When Cs₂BaZn₂Se₃S (#8) is calculated with PBEsol, the volume is 32 Å³ per atom.

We ran r2SCAN on Cd2Hg2ZnSe5 (Cm) (+0.75% biaxial strain in the (001) plane) and found that its volume is 28 Å³ per atom.

We ran PET-OMat-S (machine-learned potential) on ZrCo₃Al₂ (#123) and found that its volume is 13 Å³ per atom.

We ran r2SCAN on Li₄RaSb₂ (#166) (+1% biaxial strain in the (0001) plane) and found that its volume is 26 Å³ per atom.

When La₂Br₄ICl (#38) (at 4 GPa) is calculated with PET-OMAD-S (machine-learned potential) (remark: doubtful: it relaxed to a cell whose proportions differ from the given one's by over 8%), the volume is 28 Å³ per atom.

When BaAgSn (#5) is calculated with HSE06, the volume is 30 Å³ per atom.

We ran PET-OMat-S (machine-learned potential) on silver selenogallate (AgGaSe₂) (#115) and found that its volume is 26 Å³ per atom. Experimentally, AgGaSe2 (I-42d) has a volume of 24.42 Å³/atom (diffraction).

When AgTlTe (#62) (+0.8% biaxial strain in the (001) plane) is calculated with r2SCAN+rVV10, the volume is 28 Å³ per atom. In experiments on unstrained AgTlTe (Pnma), the volume is 27.63 Å³/atom (diffraction).

We ran HSE06 on Mg₃VO₄ (#13) (-3.6% biaxial strain in the (100) plane) and found that its volume is 9 Å³ per atom.

When V₄CuRe₃As₄ (#107) is calculated with PET-MAD-S 1.6 (machine-learned potential), the volume is 15 Å³ per atom.

When Mo₂Ru₄AgAl (#166) is calculated with TM, the volume is 14 Å³ per atom.

When BCl (P42/nmc) (at 2 GPa) is calculated with LDA, the volume is 17 Å³ per atom. When BCl (P42/nmc) at ambient pressure is measured, the volume is 22.29 Å³/atom (diffraction).